Computed values

When ordered W0.125Mo0.875N [P-6m2] is calculated with DFT-PBEsol (remark: doubtful: it includes the strain energy of another functional's geometry), the ΔEf is -0.7 eV/atom.
We ran PBE+D3(BJ) on Cu1 O1(101) surface [P42/mmc] (7.6 Å thick) and found that its density of electronic states g(E) within roughly 0.2 eV on either side of the Fermi level is 0.671 states/eV per atom.
When S substituting for Br in a sheet of LiO4Br (1 in 4) is calculated with DFT-PBEsol, the ionization energy is 8.2 eV.
When a neutral hafnium vacancy defect in rutile HfO2 [P42/mnm] (Hf-rich case, periodic cell with 24 atoms) is calculated with DFT-PBE (remark: doubtful: it includes the strain energy of another functional's geometry), the formation energy is 17.1 eV.
We ran optB88-vdW on Ag1 Al1(11-20) surface [R-3m] (7.4 Å thick) (remark: doubtful: it includes the strain energy of another functional's geometry) and found that its specific surface energy is 0.9 J/m2.
We ran HSE06@PBE on Hf1 Mg1 O3 [R3c] and found that its computed band gap is 6.9 eV.
We ran DFT-PBEsol on CsGaTe2 [C2/c] and found that its cell parameter a is 11.83 Å, its unit-cell parameter b is 11.83 Å and its unit-cell edge length c is 17.85 Å.
When tetragonal YOF(100) surface (3.8 Å thick) is calculated with HSE06@PBE, the E_vac − E_CBM is 1.3 eV.
When Co3 Si2(11-20) surface [P-6m2] (5.6 Å thick) is calculated with r²SCAN+rVV10 (remark: doubtful: it includes the strain energy of another functional's geometry), the specific surface energy is 2.2 J/m2.
We ran DFT (LDA) on ordered HfSn0.5Ge0.5O4 [Pm] (remark: doubtful: the cell and its end members may not have kept one structure) and found that its energy relative to the composition-weighted average of HfSnO4 and HfGeO4 in their P21/m forms is 36.00 meV atom⁻¹.
When a substitutional aluminum impurity at the antimony site in In1 Pd2 Sb1 [P4/mmm] (Al doping level: 25%) is calculated with DFT-PBE, the density of electronic states g(E) within roughly 0.4 eV on either side of the Fermi level is 0.343 states/eV per atom.
When a slab cut parallel to the (001) plane of Mo (ca. 11 Å thick, outermost molybdenum exchanged for tungsten) is calculated with DFT (r2SCAN), the density of electronic states g(E) within roughly 0.2 eV on either side of the Fermi level is 0.900 states/eV per atom.
We ran DFT-PBE on a neutral germanium-on-silicon antisite (6-fold site) in ordered Ge0.5Si2.5N4 [F-43m] (28-atom supercell, elemental reference states) (remark: doubtful: it includes the strain energy of another functional's geometry) and found that its formation energy is 3.0 eV.
We ran PBE+D3(BJ) on Hf1 Mo1 S4 [P-6m2] and found that its density of electronic states g(E) within roughly 0.4 eV on either side of the Fermi level is 0.153 states/eV per atom.
When NiAs-type CrTe(11-20) surface (4.1 Å thick) is calculated with DFT-PBEsol, the density of electronic states g(E) within roughly 0.4 eV on either side of the Fermi level is 0.657 states/eV per atom, the spin polarisation in the vicinity of the Fermi level is 91.11 % and the largest local spin magnetic moment μ_spin is 4.164 Bohr magnetons.
In experiments on MgGeN2 (Pna21), a = 5.494, b = 6.611, c = 5.166 Å (wurtzite-derived orthorhombic, powder, on the paper's own axes). When orthorhombic MgGeN2 [Pna21] is calculated with DFT (LDA), the cell parameter a is 5.460 Å, the unit-cell parameter b is 6.565 Å and the unit-cell edge length c is 5.135 Å.